Computed values

DFT (PBE) predicts that monoclinic IrNi<sub>2</sub>Cu<sub>2</sub>Al<sub>5</sub> (Cm) ((001) plane strained biaxially by +2%, remaining dimensions unchanged) has a mean nearest-neighbor separation of 2.483 Å, a shortest center-to-vertex distance in the Al coordination polyhedron of 2.421 Å and a longest Al bond length in the first coordination shell of 3.176 Å.

DFT (PBE) gives tetragonal Sr<sub>2</sub>HfSnO<sub>6</sub> (P4/mmm) (remark: doubtful: it includes the strain energy of another functional's geometry) an E<sub>form</sub> of -2.7 eV atom⁻¹.

PET-OMat-S (machine-learned potential) gives tetragonal GeSb<sub>2</sub>S<sub>4</sub> (I-4m2) (under 4 GPa) a volume of 22 Å^3/atom.

GFN1-xTB (tight binding) predicts that Ga3AlN4 (Cm) (+1% biaxial strain in the (001) plane) has a total energy per atom referenced to zero strain of 1.364 meV atom⁻¹ and an average in-plane normal stress (+ tensile, − compressive) of 1.691 GPa.

PET-OMAD-S (machine-learned potential) predicts that trigonal ScInAlN<sub>3</sub> (P3m1) (ordered P3m1 structure with 17% unlike-atom pairs) has a volume of 11 Å^3/atom.

DFT (PBE) gives cubic NbNiSi (F-43m) a min. optical phonon freq. at Γ (imag. as negative) of 253.0 cm⁻¹.

PET-OMat-S+D3(BJ) (machine-learned potential) gives ZrS2 (P-3m1) (-2.25% biaxial strain in the (0001) plane, other dimensions held) a total energy per atom referenced to zero strain of 10.88 meV atom⁻¹ and an average in-plane normal stress (+ tensile, − compressive) of -3.825 GPa.

MEAM (force field) gives cubic MnCo (Pm-3m) a Voigt–Reuss–Hill shear modulus of 32.47 GPa, a VRH Young's modulus of 91.78 GPa, a c<sub>11</sub> of 181.3 GPa, a c<sub>12</sub> of 174.6 GPa, a c<sub>44</sub> of 92.63 GPa and a Voigt-Reuss-Hill Poisson ratio ν<sub>VRH</sub> of 0.413.

SevenNet-l3i5 (machine-learned potential) gives Ba2SrHf3O9 (P-3m1) a Voigt–Reuss–Hill shear modulus of 97.06 GPa, a VRH Young's modulus of 242.2 GPa, a c<sub>11</sub> of 285.8 GPa, a c<sub>12</sub> of 92.19 GPa, a c<sub>13</sub> of 102.2 GPa and a c<sub>33</sub> of 274.0 GPa.

DFT (PBE) gives tetragonal CsKAgSbCl<sub>6</sub> (P4/nmm) an electron band mass of 0.35 m0.

DFT-LDA predicts that hexagonal Ti<sub>3</sub>C<sub>2</sub>Si (P6<sub>3</sub>/mmc) has a volume of 11 Å^3/atom. When Ti3C2Si (P63/mmc) is measured, the volume is 12.06 Å³/atom (diffraction).

r2SCAN meta-GGA gives wurtzite GaN (P6<sub>3</sub>mc) a min. optical phonon freq. at Γ (imag. as negative) of 142.6 cm⁻¹, a direction-averaged optical dielectric constant of 5.423 and an isotropically averaged refractive index n(λ → ∞) of 2.329. Experimentally, it has an electronic permittivity of 5.3 and a refractive index of 2.3 (wurtzite, infrared).